Sr2InTaO6 (Fm-3m) by HSE06 → electronic permittivity 3.88, refractive index 1.97, birefringence 0.000, reflectance below the gap 0.106, electronic polarisability 16.0 Å³ per formula unit
KCuUSe3 (Cmcm, #63) by r²SCAN+rVV10 and HSE06 → electronic permittivity 6.13, ionic permittivity 5.10, refractive index 2.48, birefringence 0.557, reflectance below the gap 0.180, electronic polarisability 23.5 Å³ per formula unit
La2MoO5 (I4/m, #87) by r²SCAN+U and HSE06 (remark: has imaginary modes) → electronic permittivity 5.02, refractive index 2.24, birefringence 0.300, reflectance below the gap 0.147, electronic polarisability 16.7 Å³ per formula unit, highest polar longitudinal frequency 715 cm-1
Na3Sc(BO3)2 (P21/c, #14) by HSE06 → electronic permittivity 2.75, refractive index 1.66, birefringence 0.096, reflectance below the gap 0.061, electronic polarisability 11.6 Å³ per formula unit
fluorite ThO2 by HSE06 → electronic permittivity 4.27, refractive index 2.07, birefringence 0.000, reflectance below the gap 0.121, electronic polarisability 5.47 Å³ per formula unit; vs observed: electronic permittivity = 4.3 (square of refractive index above lattice frequencies), refractive index = 2.18 (fluorite, single crystal, at 390 nm, 300 K, spectroscopic ellipsometry)
La2InGaO6 (P21/c, #14) by r2SCAN → electronic permittivity 4.55, ionic permittivity 19.6, refractive index 2.13, birefringence 0.030, reflectance below the gap 0.131, electronic polarisability 16.8 Å³ per formula unit
SrHfVO5 (C2/c) by HSE06 → electronic permittivity 3.83, refractive index 1.96, birefringence 0.086, reflectance below the gap 0.105, electronic polarisability 13.1 Å³ per formula unit
SnNS (P21/c) by HSE06 → electronic permittivity 7.65, refractive index 2.77, birefringence 1.332, reflectance below the gap 0.220, electronic polarisability 12.3 Å³ per formula unit
LiSr3NbO6 (R-3c, #167) by HSE06 → electronic permittivity 3.64, refractive index 1.91, birefringence 0.027, reflectance below the gap 0.098, electronic polarisability 17.3 Å³ per formula unit
Ni3Ti3Te2O16 (Cm, #8) by HSE06 → electronic permittivity 5.02, refractive index 2.24, birefringence 0.391, reflectance below the gap 0.146, electronic polarisability 37.6 Å³ per formula unit
Mg2Cd3Se5 (I-4m2) by r²SCAN and r²SCAN+rVV10 → electronic permittivity 5.41, ionic permittivity 2.92, refractive index 2.33, birefringence 0.015, reflectance below the gap 0.159, electronic polarisability 39.0 Å³ per formula unit
BaY2S4 (Cmcm) by HSE06 → electronic permittivity 5.32, refractive index 2.31, birefringence 0.039, reflectance below the gap 0.156, electronic polarisability 25.3 Å³ per formula unit
Ba2SmMoO6 (P-1, #2) by HSE06 → electronic permittivity 4.60, refractive index 2.14, birefringence 0.032, reflectance below the gap 0.132, electronic polarisability 20.0 Å³ per formula unit
LaYV2O8 (I-4m2, #119) by r2SCAN → electronic permittivity 3.95, ionic permittivity 8.05, refractive index 1.99, birefringence 0.196, reflectance below the gap 0.109, electronic polarisability 20.2 Å³ per formula unit
Zn2P2S6 (R-3, #148) by r²SCAN and r²SCAN+rVV10 → electronic permittivity 6.08, ionic permittivity 7.54, refractive index 2.47, birefringence 0.561, reflectance below the gap 0.179, electronic polarisability 29.6 Å³ per formula unit
NASICON-type NaZr2(PO4)3 by HSE06 → electronic permittivity 2.72, refractive index 1.65, birefringence 0.003, reflectance below the gap 0.060, electronic polarisability 22.3 Å³ per formula unit
Ca3Ga2O6 (I4/mmm, #139) by r2SCAN → electronic permittivity 3.72, ionic permittivity 29.5, refractive index 1.93, birefringence 0.047, reflectance below the gap 0.101, electronic polarisability 15.3 Å³ per formula unit
Mg4SnSi (R-3m, #166) by HSE06 → electronic permittivity 14.3, refractive index 3.78, birefringence 0.013, reflectance below the gap 0.338, electronic polarisability 27.4 Å³ per formula unit
YCuSe2 (P3m1, #156) by HSE06 → electronic permittivity 7.50, refractive index 2.74, birefringence 0.061, reflectance below the gap 0.216, electronic polarisability 15.1 Å³ per formula unit
MgV2O4 (I41/a, #88) by HSE06 → electronic permittivity 4.16, refractive index 2.04, birefringence 0.059, reflectance below the gap 0.117, electronic polarisability 9.16 Å³ per formula unit
beta-LaB5O9 by HSE06 → electronic permittivity 2.89, refractive index 1.70, birefringence 0.027, reflectance below the gap 0.067, electronic polarisability 13.8 Å³ per formula unit
Sc3MoO6 (R-3, #148) by r²SCAN+U and HSE06 → electronic permittivity 4.36, ionic permittivity 9.05, refractive index 2.09, birefringence 0.011, reflectance below the gap 0.124, electronic polarisability 15.2 Å³ per formula unit
Mg2TeS (I-42d) by HSE06 → electronic permittivity 4.47, refractive index 2.12, birefringence 0.006, reflectance below the gap 0.128, electronic polarisability 14.0 Å³ per formula unit
Ca3Hf2ZrN6 (C2/m, #12) by r2SCAN → electronic permittivity 8.27, ionic permittivity 58.1, refractive index 2.88, birefringence 0.279, reflectance below the gap 0.234, electronic polarisability 26.5 Å³ per formula unit